Computed values

Calculations on a substitutional phosphorus impurity at the antimony site (P_Sb) in A15 Ti3Sb (on 1 of 8 sublattice sites) with PBEsol yield an average DOS within approximately ±0.4 eV of the Fermi level of 1.387 states/eV per atom. With PET-MAD-S 1.6 (machine-learned potential), we obtain for Y2Pt2Ga2Sn in P1 a cell volume per atom of 20.1 Å³/atom. Calculations on a neutral oxygen vacancy defect (Vac_O) (next to 1 Mo and 1 Ti) in Ba3Ti2MoO9 in P-3m1 (30-atom simulation cell, with respect to the elemental phases) with r2SCAN yield a formation enthalpy of 6.06 eV. Calculations on Ag2CuAl2(10-11) in R-3m (7.4 Å thin film) with r2SCAN yield an E_vac − EF of 4.17 eV. Calculations on a thin film exposing the (11-20) face of Co2Ni7 (parent-cubic {211} orientation, with a thickness of about 8 Å) with optB88-vdW yield an E_vac − EF of 4.75 eV. With PET-OMAD-S (machine-learned potential), we obtain for the (010) surface of NbPtSi in Pnma (9.5 Å film) a surface energy σ of 2.40 J/m². With PBEsol+D3(BJ), we obtain for Li3As(0001) in P63/mmc (7.8 Å thin film) a surface energy σ of 0.88 J/m². Calculations on the (10-10) surface of InGeO3 in P-31m (13.9 Å film) with HSE06 yield a calculated Eg^dir of 2.532 eV. Calculations on RuCoNi2 in R-3m with PBEsol+SOC yield a magnetic moment of 0.62 Bohr magnetons per atom. Calculations on CuFeSb in P4/nmm with PET-OMat-S (machine-learned potential) yield a cell volume per atom of 16.0 Å³/atom. With vdW-DF-C09, we obtain for Mg3Ag3Zn2(100) in Immm (8.3 Å thin film) (remark: doubtful: it includes the strain energy of another functional's geometry) a surface energy σ of 1.42 J/m². Calculations on a substitutional cobalt impurity at the boron site (Co_B) (site 4 of 4) in β-B3Si (on 1 of 48 sublattice sites) with PBEsol (remark: doubtful: the cell isn't fully relaxed) yield a calculated largest Eg near the Fermi energy of 0.744 eV and a calculated gap between the highest occupied and lowest unoccupied levels of 0.744 eV. Experimentally, undoped B3Si (Imma) has a band gap of 2.0 eV (diffuse reflectance).